Simulation summary

| crystal | symmetry | theory | bulk modulus [GPa] | measured |
|---|---|---|---|---|
| tetragonal Ni-Rh-Ga compound Ni3RhGa4 | P4/mmm, No. 123 | PBEsol | 185 | - |
| Sr2CuTeO6 | I4/m | r2SCAN+U+rVV10 | 140 | - |
| monoclinic magnesium zinc oxide Mg5ZnO6 | C2/m, No. 12 | r2SCAN+U | 171 | - |
| orthorhombic SnWO4 | - | r2SCAN+rVV10 | 89 | bulk modulus 73.6 GPa (synchrotron powder XRD in a diamond-anvil cell) |
| rhombohedral yttrium bismuth selenide YBiSe3 | R3m, No. 160 | r2SCAN | 25 | - |
| monoclinic zirconium niobium carbide Zr2Nb2C3 | C2/m, No. 12 | r2SCAN+rVV10 | 211 | - |
| trigonal Ca4As2O9 | P-3c1, No. 165 | r2SCAN | 122 | - |
| Ca16Zr9Ta7O41N7 | P1 | r2SCAN | 167 | - |
| orthorhombic Hf-Zn compound Hf3Zn5 | Cmmm, No. 65 | r2SCAN+rVV10 | 121 | - |
| NiAl2 | I4/mmm | r2SCAN | 124 | - |
| orthorhombic lead zirconium titanium oxide Pb5ZrTi4O15 | Cmm2, No. 35 | r2SCAN | 84 | - |
| Ruddlesden-Popper Ba2ZrO4 | - | r2SCAN | 117 | - |